Calculations on a (101̄0) slab of ScInGa₂O₆ (space group P3̄m1, #164) (8.6 Å slab) with PBE yield a valence band maximum below the vacuum level of 6.26 eV.
Calculations on neutral antisite nitrogen on the carbon sublattice in Nb₃MoCN₂ (space group I4mm, #107) (vs. pure elements, 35 atoms/cell) with r2SCAN yield a defect formation enthalpy ΔHf of -1.33 eV.
Calculations on the (11-20) surface of SnGe3 (space group R3m) (6.4 Å film, hydrogen-capped) with r²SCAN+D3(BJ)-ATM (remark: doubtful: it includes the strain energy of another functional's geometry) yield a γ (relative to bulk and molecular H₂) of 0.386 J m-2.
Calculations on a (100) slab of ordered Ge₀.₂₅Si₀.₇₅ (space group Fmm2, #42) (11.7 Å thick hydrogen-passivated film) with PBEsol yield a γ (relative to bulk and molecular H₂) of 0.245 J m-2.
With MACE-MPA-0 (machine-learned potential), we obtain for Al4As3PO16 (space group I-4) a volume per atom of 17.2 Å³/atom.
Calculations on neutral antisite silicon on the carbon sublattice (site 4 of 5) in ordered Sn₀.₂Si₀.₈C (space group P3m1, #156) (calculated in a cell of 40 atoms) with PBEsol yield an average outward breathing displacement of the defect's nearest neighbours of 0.218 Å and a largest displacement magnitude among host-lattice atoms of 0.284 Å.
Calculations on the (10-10) surface of h-MgO (space group P63/mmc) (9.1 Å film) with HSE06@PBE yield a theoretical bandgap of 4.63 eV. In the lab, bulk MgO (Fm-3m) shows a band gap of 7.7 eV (direct, optical).
Calculations on Al substituting for Zn (site 1 of 3) in MgZn5O6 (space group R3) (1 in 20) with LDA yield a lattice parameter along the a axis of 5.548 Å, a c-axis lattice parameter of 15.46 Å, a doped-site bond distance d_avg, averaged over the 4 nearest neighbours of 1.788 Å and a volume change per atom of 0.055 %.
Calculations on HfZr₂Ti₃N₆ (space group Cm, #8) with rev-vdW-DF2 (remark: doubtful: it includes the strain energy of another functional's geometry) yield an enthalpy of formation of -1.92 eV/atom.
With PBE+D3(BJ), we obtain for ordered SnS₀.₅Se₁.₅ (space group C2/m, #12) a volume per atom of 24.8 Å³/atom.
Calculations on Ga substituting for Si (12-fold site) in C49 TiSi2 (space group Cmcm) (5% Ga) with PBEsol yield a lattice parameter along the a axis of 3.524 Å, a b lattice parameter of 13.36 Å, a c-axis lattice parameter of 3.565 Å, a doped-site bond distance d_avg, averaged over the 12 nearest neighbours of 2.758 Å and a volume change per atom of 0.552 %.
Calculations on AuCl (space group I41/amd) with PBE yield a volume per atom of 28.3 Å³/atom.
Calculations on a (112̄0) slab of Pb₃SSeTe (space group P3m1, #156) (6.5 Å slab) with PBEsol yield an average distance from each atom to its closest neighbor of 2.767 Å, a slab thickness between the outermost nuclei of 4.610 Å and a minimum nearest-neighbour distance of 2.531 Å.
With LDA, we obtain for the (11-20) surface of CdSnAs2 (space group R-3m) (8.0 Å film) a work function Φ of 4.92 eV.
Calculations on monoclinic Cr₅Te₈ with HSE06 yield a theoretical bandgap of 0.00 eV.
Calculations on NaCl-type LuBi with PBEsol yield an enthalpy of formation of -0.76 eV/atom.
With LDA, we obtain for C40 VSi₂ (space group P6₂22, #180) a DOS within ~0.4 eV of EF of 0.464 states/eV per atom.
Calculations on a neutral interstitial copper atom in Rb₃NaMg₄F₁₂ (space group Im3̄m, #229) (calculated in a cell of 40 atoms) with PBEsol yield a net spin magnetization integrated over the cell of 1 Bohr magnetons and a maximum local spin moment of 0.237 Bohr magnetons.
Calculations on the (111) surface of diamond cubic Si (space group Fd-3m) (6.3 Å film, hydrogen-capped) with PBEsol yield a film thickness t between the outermost non-hydrogen atom centers of 3.868 Å and a shortest distance between non-H atoms of 2.347 Å.
With PBE+D3, we obtain for a (112̄0) slab of ordered In₀.₅Al₀.₅Sb (space group R3m, #160) (6.8 Å slab) an electron affinity (EA) of 4.56 eV.
Calculations on a neutral oxygen vacancy defect (3-fold site) in YNbO₄ (space group P2/c, #13) (vs. pure elements, 24 atoms/cell) with SevenNet-0 (machine-learned potential) yield a defect formation enthalpy ΔHf of 5.96 eV.
Calculations on a (010) slab of ZnSiPAs (space group Cc, #9) (3.9 Å slab) with PET-OMat-S (machine-learned potential) yield a surface energy per unit area of 0.57 J m-2.
With PBEsol, we obtain for a (110) slab of Fe₂CoNiB₂ (space group Fmm2, #42) (7.1 Å slab) a DOS within ~0.2 eV of EF of 0.825 states/eV per atom, a spin polarization around the Fermi energy of -40.82 % and a maximum local spin moment of 2.535 Bohr magnetons.
With LDA, we obtain for a (110) slab of cubic BP (16.0 Å slab) a theoretical Eg (direct) of 1.361 eV. When BP (F-43m) is measured, the smallest direct gap is 4.25 eV (film, photo- and electroreflectance).
Calculations on PdCuSi₄ (space group R3̄m, #166) with PBE yield an enthalpy of formation of -0.01 eV/atom.
Calculations on vanadium substituting for molybdenum (next to 4 S and 2 Se) in Mo₄S₄SeTe₃ (space group Cm, #8) (1 out of 8) with r2SCAN yield a theoretical E_gap (HOMO-LUMO) of 0.000 eV.
With PBEsol, we obtain for a (001) slab of ε-FeSi (space group P2₁3, #198) (6.6 Å slab) (remark: doubtful) an average distance from each atom to its closest neighbor of 2.290 Å, a slab thickness between the outermost nuclei of 5.153 Å and a minimum nearest-neighbour distance of 2.277 Å.
With PW91, we obtain for a neutral magnesium vacancy defect (site 1 of 2) in Mg₂TaMoO₆ (space group R3, #146) (vs. pure elements, 40 atoms/cell) (remark: not the ground state; doubtful: it includes the strain energy of another functional's geometry) a defect formation enthalpy ΔHf of 2.58 eV.
With PET-OMat-S (machine-learned potential), we obtain for the (11-20) surface of InAl4P5 (space group R3m) (3.9 Å film) a surface energy per unit area of 0.63 J m-2.
With MACE-MPA-0 (machine-learned potential), we obtain for Ca2SnHfO6 (space group P4mm) a highest zone-center phonon frequency of the computed cell of 780.4 cm⁻¹.
With r²SCAN+SOC, we obtain for HfZrN (space group Pmn2₁, #31) a DOS within ~0.4 eV of EF of 0.417 states/eV per atom.
Calculations on the (110) surface of BeTe (space group F-43m) (5.9 Å film) with HSE06@PBE yield a theoretical bandgap of 1.82 eV. As measured, bulk BeTe (F-43m) has a band gap of 2.8 eV.